Simulation summary

crystal; space group; lab value; functional; remark; result
SbCl3; R-3; SbCl3 (Pnma): formation enthalpy = -380 kJ/mol; r2SCAN+D4; -; heat of formation -1.05 eV/atom
Mg3ZnTe4; I-42m; -; hybrid DFT (HSE06); -; calculated band gap 3.00 eV
Pr2ScIrO6; P2_1/c; -; hybrid DFT (HSE06); 4f levels left out; calculated band gap 3.63 eV
layered LiCrO2; R-3m; volume = 8.76 Å³/atom (diffraction); hybrid DFT (HSE06); -; V/N 8.7 A^3/atom